Computed values

r²SCAN gives orthorhombic Ca3Ge12Lu5Ni4 (space group #47) a formation energy of -0.68 eV per atom.
HSE predicts that tetragonal ordered Au2Se0.5S0.5 (space group #99) has a calculated least direct gap of 1.17 eV.
GGA-PBE gives Cs2TeI6 (space group Fm-3m) a volume of 49.1 Å³ per atom.
r²SCAN predicts that cubic MgN2O6 (space group #205) has an electronic permittivity by r2SCAN of 2.39.
r²SCAN predicts that orthorhombic CdCs2Sn (space group #63) (spin-restricted) has a density of 4.41 g/cm³ and a cohesive energy of 1.72 eV/atom.
r²SCAN gives orthorhombic BaGe2 (space group #65) a formation energy of -0.54 eV per atom.
HSE predicts that RbCoF4 (space group P4/mmm) has a formation energy of -2.54 eV per atom.
PBEsol+U+V (U and V by linear response) gives Sr3Fe2O5 (space group Immm) (element: Fe) a largest moment of an atom by PBEsol+U+V of 3.32 μB.
r²SCAN gives tetragonal BiPd6Pm (space group #123) a formation energy of -0.53 eV per atom.
a learned potential, which relaxed it where DFT didn't gives tetragonal Cd4Li2Tb (space group #139) a volume, as a learned potential alone relaxes it of 20.65 Å³ per atom, a formation energy, as a learned potential alone relaxes it of -0.259 eV per atom and an energy above rivals, as a learned potential alone relaxes it of 18 meV per atom.
learned potential, on a structure that it relaxed and DFT didn't predicts that the (11-20) surface of SrCuIO6 (space group P312) has an adsorption energy of H by a learned potential, which relaxed the structure of -2.78 eV.
r²SCAN predicts that orthorhombic La2S2Se (space group #62) has a formation energy of -2.47 eV per atom.
r²SCAN+rVV10 gives cubic CaSe4Y2 (space group #227) a density of 4.17 g/cm³, an energy above competing phases of 69 meV/atom and a cohesive energy of 5.27 eV/atom. Experimentally, CaSe4Y2 (Yb3Se4 type) has a density of 4.47 g/cm³ (X-ray).
DD-r²SCANH gives tetragonal BLiO2 an excess of the least direct gap over the band gap by DD-r2SCANH of 0.04 eV.
r²SCAN+D4 predicts that tetragonal As4F2O9 (space group #87) has a calculated least direct gap of 3.44 eV.
r²SCAN predicts that tetragonal Nb2Ni9Ti (space group #139) has a net magnetic moment of 0.00 μB per atom.
HSE06 with spin-orbit coupling gives KAuS (space group Cmcm) an excess of the least direct gap over the band gap by HSE06 with spin-orbit coupling of 0.25 eV and a narrowing of HSE06's band gap by spin-orbit coupling of 0.15 eV.
PBE0 gives vaterite LuBO3 (space group C2/c) a net magnetic moment of 0.00 μB per atom.
r²SCAN predicts that orthorhombic I2Mg3Se4Si (space group #62) has a density of 4.21 g/cm³, an energy above competing phases of 37 meV/atom and a cohesive energy of 3.33 eV/atom.
r²SCAN predicts that B2 AuZn(1 1 0) surface (space group #221) has a surface energy of 0.90 J/m².
r²SCAN predicts that CsYCdSe3 (space group R3m) has a formation energy of -1.59 eV per atom.
r²SCAN predicts that CaSi2 (space group I41/amd) has a net magnetic moment of 0.00 μB per atom.
r²SCAN predicts that rhombohedral Pd4Y3 (space group #148) has a formation energy of -0.93 eV per atom. Measurements on it find a formation enthalpy of -650 kJ/mol (give or take 0.038, by direct-synthesis calorimetry).
r²SCAN+rVV10 predicts that tetragonal Cl2Cu (space group #122) has a calculated band gap of 0.77 eV.
r²SCAN+U+rVV10 predicts that tetragonal Mg4Ni3O8 (space group #139) has a volume of 9.5 Å³ per atom.
r²SCAN+rVV10 predicts that SrCaCl2F2 (space group P4mm) has a formation energy of -3.63 eV per atom.
r²SCAN gives KCrTe2 (space group R-3m) a shear modulus of 23 GPa and a Young's modulus of 57 GPa.
r²SCAN gives orthorhombic NaNb2O4 (space group #25) (spin-restricted) a density of 5.00 g/cm³, a cohesive energy of 6.18 eV/atom and a states at Fermi level of 0.142 per eV per atom.
r²SCAN gives CsNbNF3 (space group C2/m) a calculated least direct gap of 2.10 eV.
r²SCAN+U predicts that tetragonal F3FeNiO (space group #113) has a calculated band gap of 2.50 eV.
r²SCAN+D4 predicts that orthorhombic C3H3S2Cl (space group #63) has a volume of 15.5 Å³ per atom.
r²SCAN+rVV10 gives tetragonal AlGdK2Se4 (space group #121) a volume of 27.4 Å³ per atom.